orthorhombic iron monoboride (FeB) (Pnma); DFT-r2SCAN; density of states N(E) averaged over approximately E_F ± 0.4 eV 0.600 states/eV per atom; degree of spin polarisation around E_F -35.44 %; maximum local spin moment 1.894 μB; vs experiment: ordered moment 1.1 μB (for Fe, 4 K, magnetisation)
tetragonal strontium orthostannate (Sr2SnO4) (P4_2/ncm), Ge_Sn defect, 1 out of 4; DFT-HSE06; computed largest energy gap near the Fermi level 4.599 eV; computed electronic gap between occupied and empty levels 4.599 eV; vs experiment: undoped Sr2SnO4 (Cmce): optical gap 4.6 eV (roughly, at an unstated temperature, by optical absorption)
triclinic Hf3Sn2Se5Te5 (P1), neutral v_Te defect (site 3 of 5), 30 atoms per supercell; HSE06+D3(BJ); density of states N(E) averaged over approximately E_F ± 0.4 eV 0.165 states/eV per atom
K2ScSbTe4 (P2/m), neutral Sb vacancy, 32-atom cell; DFT-r2SCAN (remark: doubtful: a missing or small moment may come from starting with too little spin, or none); computed electronic gap between occupied and empty levels 0.000 eV
MnCo4Ga3 (R-3m), neutral Co vacancy (8-fold site), 32-atom cell; DFT-PBEsol (remark: doubtful); total spin moment per cell 17.7 μB
monoclinic HfLi4Hg (C2/m); BEEF-vdW (remark: doubtful: it relaxed to a cell whose proportions differ from the given one's by over 8%); V/N 19 Å³ per atom
TaCo2Al (Fm-3m), Au substituting for Co, 1 in 16; DFT (LDA); density of states N(E) averaged over approximately E_F ± 0.4 eV 0.807 states/eV per atom; degree of spin polarisation around E_F -11.84 %; total spin moment per cell 11.08 μB; maximum local spin moment 0.791 μB
Cs4BeP2 (R-3m), neutral Cs vacancy (11-fold site), 28-atom cell, from the pure elements; LAK (remark: doubtful: it includes the strain energy of another functional's geometry); E_f 1.8 eV
orthorhombic Zr3TaSi2 (Fmm2), (110)-oriented surface, 9.0 Å thick; DFT-HSE06; computed band gap E_g 0.0 eV
CaAlGeO4F (C2/c); DFT-HSE06; θ_D from elastic constants 602.3 K
trigonal ordered WSe0.75Te1.25 (P3m1), Sb_Te defect (site 3 of 5), 1 out of 15; rVV10; computed electronic gap between occupied and empty levels 0.000 eV
LaCuIn2 (Cmcm), (001) surface, 10.9 Å film; DFT-r2SCAN; density of states N(E) averaged over approximately E_F ± 0.2 eV 0.612 states/eV per atom
rhombohedral Sb4Te3 (R-3m), Nb_Sb defect (6-fold site), 1 out of 28; DFT (LDA) (remark: doubtful: it includes the strain energy of another functional's geometry); substitution energy E_sub 0.6 eV
rhombohedral TaTe2H (R3m), Br_Te defect (site 2 of 2), 1 out of 32; r2SCAN+D3(BJ); computed largest energy gap near the Fermi level 1.424 eV; computed electronic gap between occupied and empty levels 0.000 eV
C14 Laves phase Na2Ba; DFT-HSE06; density of states N(E) averaged over approximately E_F ± 0.4 eV 0.711 states/eV per atom
monoclinic PdV2Te6 (C2/m), two-dimensional structure, 1 monolayer; r2SCAN+D3(BJ); vacuum work function 5.0 eV
orthorhombic Cs2PdS2 (Immm), (010)-oriented surface, 7.4 Å thick; HSE12s; computed band gap E_g 2.1 eV
trigonal NiAgCu2In2 (P3m1), (11-20)-oriented surface, 8.8 Å thick; DFT-HSE06; vacuum work function 4.4 eV
monoclinic CsCu3STe (Cm); DFT-HSE06 (remark: doubtful: it relaxed to a cell whose proportions differ from the given one's by over 8%); computed band gap E_g 2.6 eV
MgMnRhPt, (110)-oriented film, ~9 Å thick, outermost Mg replaced by Li; DFT-PBEsol; mean nearest-neighbour distance 2.581 Å; z_max − z_min of the atomic positions 7.140 Å; nearest-neighbor distance between a substituted site and the rest of the film 2.698 Å
triclinic Mn2FePtNi4Pd4 (P1); HSE12s; net spin moment 1.4 Bohr magnetons per atom
tetragonal CoPtCuAl5 (P4mm), (110)-oriented surface, 6.0 Å thick; PBEsol+DMFT; long-time d-shell moment in the paramagnet (maximum over sites) 0.488 μB; largest instantaneous d-electron local moment 1.420 μB; quasi-particle mass in units of the bare band mass 1.362
rhombohedral BaLa3 (R-3m); PET-OMAD-S (machine-learned potential); elastic constant C44 2.95 GPa; ν (Hill average) 0.398; longitudinal sound velocity v_l (polycrystalline) 1.942 km/s; speed of sound (shear waves, polycrystal) 0.799 km/s; θ_D from elastic constants 79.98 K
hexagonal Nb6CuP2 (P-62m); DFT-PBEsol; computed band gap E_g 0.0 eV
tetragonal LaPtGe3 (I4mm), (100)-oriented surface, 6.7 Å thick; DFT-HSE06 (remark: doubtful: it includes the strain energy of another functional's geometry); γ_surf 0.9 J/m^2
trigonal CoAu2AgIn (P3m1); DFT-HSE06; density of states N(E) averaged over approximately E_F ± 0.2 eV 0.275 states/eV per atom; degree of spin polarisation around E_F -8.12 %; maximum local spin moment 2.039 μB
tetragonal MgAg2SiSe4 (I-42m); LAK; computed largest energy gap near the Fermi level 1.388 eV; computed electronic gap between occupied and empty levels 1.388 eV
monoclinic ScBiSb2S6 (Cm); PET-MAD-S 1.6+D3(BJ) (machine-learned potential); heat of formation -0.8 eV/atom
monoclinic PtPd4Bi (C2/m), (100)-oriented surface, 9.3 Å thick; DFT-r2SCAN; computed band gap E_g 0.0 eV
BaAg2HfSe4 (I222), (010) surface, 11.4 Å film; SCAN; ionization energy 5.7 eV
trigonal Sn5Ge3Si4 (P3m1); SCAN; computed electronic gap between occupied and empty levels 0.000 eV
rhombohedral Al4Nb3C6 (R-3m), Mn_Nb defect (site 2 of 2), 1 out of 12; DFT-r2SCAN; density of states N(E) averaged over approximately E_F ± 0.4 eV 0.223 states/eV per atom; degree of spin polarisation around E_F 13.45 %; total spin moment per cell 4.37 μB; maximum local spin moment 3.712 μB